Crystal & Space group & Case & Functional & Remark & Result & observed \\
\hline
TlGaBi2 & P4/mmm & -1% biaxial strain in the (001) plane & optB86b-vdW & doubtful & density of states within about 0.2 eV of the Fermi level 0.450 states/eV per atom; mean Fermi velocity 6.300 10⁵ m/s & - \\
manganese gallate & Fd-3m & - & WC & not the ground state; doubtful & hole mass (harmonic mean over directions) 0.762 m_e & - \\
TiNbMo$_2$N$_4$ & Cm & - & PBEsol & - & shortest distance from N to its first shell of neighbours 1.998 Å; longest distance from N to its first shell of neighbours 2.285 Å & - \\
AgFeVF$_6$ & P4$_2$nm & - & PBE+U & - & energy of formation -2.55 eV per atom & - \\
ordered MoS$_{1.5}$Se$_{0.5}$ & P3m1 & - & PBE+D2 & - & mean electron mass 0.57 electron masses & - \\
1T-titanium diselenide & - & (0001) biaxial strain, ε = +0.5% & PBE+D3(BJ) & - & volume 20.6 Å³ per atom & unstrained TiSe2 (P-3m1): volume 21.60 Å³/atom (diffraction) \\
ruthenium metal & - & - & LDA & - & mean Fermi velocity 6.737 10⁵ m/s & - \\
ordered In$_{0.25}$Al$_{0.75}$P$_{0.5}$Sb$_{0.5}$ & Pm & - & MACE-MPA-0 (machine-learned potential) & - & energy of formation -0.28 eV per atom & - \\
half-Heusler ZrCoAs & - & - & LDA & doubtful & mean electron mass 2.27 electron masses & - \\
AlInGa2O6 & R3 & on the lattice of ScInGa2O6 & LDA & - & mean electron mass 0.22 electron masses & - \\
molybdenum(IV) sulfide & - & nanosheet & PBE & - & mean electron mass 0.45 electron masses & - \\
Al3In & Pm-3m & +0.75% biaxial strain in the (111) plane & MACE-MPA-0 (machine-learned potential) & - & lowest optical phonon at the zone centre (negative if imaginary) 93.53 cm⁻¹ & - \\
ordered GeTe$_{0.5}$Se$_{0.5}$ & - & nanosheet & HSE06@PBE & - & calculated band gap 1.17 eV & - \\
InGa$_4$AlN$_6$ & Cm & - & GFN1-xTB (tight binding) & - & elastic Debye temperature 413.9 K & - \\
wurtzite gallium antimonide & P6$_3$mc & -1.5% [11-20] uniaxial strain & PBEsol & - & mean transverse strain 0.383 % & - \\
ordered Sb$_2$Se$_{2.5}$S$_{0.5}$ & - & nanosheet & PBE0@PBE & - & ionization potential 6.36 eV & - \\
Pb2SiGeO8 & Pm & on the lattice of Sn2SiGeO8 & PBE & - & calculated band gap 0.58 eV & - \\
ordered Mg$_{0.5}$Zn$_{0.5}$S$_{0.75}$Se$_{0.25}$ & P3m1 & - & MACE-MPA-0 (machine-learned potential) & - & volume 22.6 Å³ per atom & - \\
1T-HfSe2 & P-3m1 & -1% uniaxial strain along [11-20] & PBE+D3(BJ) & without LO-TO splitting & top optical phonon 222 cm⁻¹ & - \\
polar orthorhombic zirconium oxide & - & - & r2SCAN & - & volume 11.4 Å³ per atom & volume 11.28 Å³/atom (diffraction) \\
scandium(III) chloride & R-3 & (0001) in-plane biaxial strain of +4.5%, no out-of-plane cell relaxation & HSE06+D3(BJ) & - & calculated smallest direct gap 5.353 eV & - \\
Cu$_6$InAuS$_4$ & R-3 & - & PET-OMat-S (machine-learned potential) & - & energy of formation 0.03 eV per atom & - \\
ordered Zr$_{0.4}$Ti$_{0.6}$N & R-3m & (0001) biaxial strain, ε = +3% & LDA & - & density of states within about 0.2 eV of the Fermi level 0.383 states/eV per atom & - \\
Ga4TeSe3 & P3m1 & +1% biaxial strain in the (0001) plane & HSE06@PBE & - & calculated band gap 0.83 eV & - \\
gallium(III) nitride & - & nanosheet & MS2 & - & electron affinity 3.32 eV & - \\
ordered Mg$_{0.5}$Cd$_{0.5}$Se & P3m1 & - & PBE & - & volume 28.3 Å³ per atom & - \\
ordered Hf$_{0.5}$Zr$_{0.5}$GeO$_4$ & Amm2 & - & PBEsol & - & energy of formation -2.43 eV per atom & - \\
calcite-type magnesium carbonate & - & - & PBEsol & - & lowest optical phonon at the zone centre (negative if imaginary) 213.4 cm⁻¹; mean electronic relative permittivity 2.792; long-wavelength refractive index (mean over directions) 1.671; birefringence (extraordinary less ordinary index) -0.193 & refractive index 1.65 (magnesite, at 589 nm, mean of the principal indices), size of the birefringence 0.191 (magnesite, at 589 nm) \\
2H-silicon carbide & P6$_3$mc & P = 12 GPa, initial structure: wurtzite & Vashishta (force field) & - & volume 9.7 Å³ per atom & SiC (P63mc) at ambient pressure: volume 10.34 Å³/atom (diffraction) \\
ordered GaTe$_{0.25}$Se$_{0.5}$S$_{0.25}$ & P3m1 & - & PBEsol+D3(BJ) & - & volume 23.8 Å³ per atom & - \\
cubic SrF2 & Fm-3m & - & LDA & - & static permittivity 6.6 & static permittivity 6.46 (at 300 K, by the method of substitution, on single crystals) \\
ordered NbAs$_{0.25}$P$_{0.75}$ & C2 & -3% [010] uniaxial strain & PBE & - & longest distance from Nb to its first shell of neighbours 2.583 Å; mean transverse strain 0.778 % & - \\